First-principles data

Crystal & Space group & Case & Functional & Result & experiment \\
\hline
rhombohedral LaGaO3 & - & - & r2SCAN & a-axis length 5.539 Å; length of lattice vector c 13.36 Å; ρ_calc 7.204 g/cm^3; mean nearest-neighbour distance 2.068 Å; shortest Ga–X distance (X in the first shell) 1.979 Å; d_max from Ga to its first coordination shell 1.979 Å & a = 5.543, c = 13.433 Å (diffraction); LaGaO3 (perovskite, Pnma): density 7.208 g/cm³ (from unit-cell volume) \\
monoclinic ZnWO4 & - & uniaxially strained by -1% along [010] & HSE06 & a-axis length 4.709 Å; b-axis length 5.693 Å; length of lattice vector c 4.923 Å; ρ_calc 7.883 g/cm^3; mean nearest-neighbour distance 1.862 Å; shortest O–X distance (X in the first shell) 1.778 Å & ZnWO4 (P2/c): a = 4.689 Å (single crystal, 293 K, single-crystal X-ray diffraction, on the paper's own axes); unstrained ZnWO4 (sanmartinite (wolframite type), P2/c): density 7.872 g/cm³ (298 K, X-ray density, X-ray diffraction) \\
wurtzite ZnSe & #186 & uniaxially strained by +2% along [1-100] & r2SCAN & a-axis length 4.051 Å; length of lattice vector c 6.548 Å; ρ_calc 5.225 g/cm^3; mean nearest-neighbour distance 2.457 Å; shortest Se–X distance (X in the first shell) 2.457 Å; d_max from Se to its first coordination shell 2.471 Å & unstrained ZnSe (hexagonal, P63mc): a = 3.996, c = 6.54 Å; unstrained ZnSe (wurtzite, P63mc): density 5.28 g/cm³ \\
ordered ScAl0.25Ga0.75 & #8 & external pressure of 10 GPa & r2SCAN & a-axis length 6.768 Å; b-axis length 8.075 Å; length of lattice vector c 5.447 Å; ρ_calc 4.868 g/cm^3; mean nearest-neighbour distance 2.658 Å; shortest Al–X distance (X in the first shell) 2.548 Å & - \\